Simulation summary

Crystal, Space group, Case, measured, Functional, Remark, Calculated band gap [eV]
ZnGeCS, P3m1, -, -, HSE06, -, 2.32
tetragonal PdCoTi2, "P4/mmm, no. 123", -, -, PBEsol, -, 0.00
rhombohedral BaZrO3 (BZO), "R-3c, no. 167", "(11-20) surface plane, 8.9 Å film", "bulk BaZrO3 (Pm-3m): band gap = 5.02 eV (powder, diffuse reflectance)", HISS, -, 5.70
monoclinic Ga4SeSTe4, "Cm, no. 8", -, -, HSE06, -, 2.20
α-cristobalite beryllium difluoride(001) surface, -, 6.6 Å film, -, HSE12, -, 9.73
trigonal Al2Ni3PdHf2(11-20) surface, "P3m1, no. 156", 4.1 Å film, -, HSE06, -, 0.00
Sc3Ir2Co, Cmmm, -, -, HSE06, -, 0.00
orthorhombic VRb2Cl3F(100) surface, "Immm, no. 71", 8.4 Å film, -, HISS, "not the ground state; doubtful: the run may have ended in a false, metastable or unconverged electronic or spin state", 0.00
orthorhombic Hf3SiC(110) surface, "Cmcm, no. 63", 6.5 Å film, -, HSE06, -, 0.00
rhombohedral IrKS2(11-20) surface, "R-3m, no. 166", 7.4 Å film, -, HSE06, -, 1.38
alpha-yttrium sulfide fluoride(100) surface, "P4/nmm, no. 129", 20.5 Å film, -, SG4, -, 1.43
monoclinic LaSeS, "Cm, no. 8", -, -, sX-LDA, -, 1.83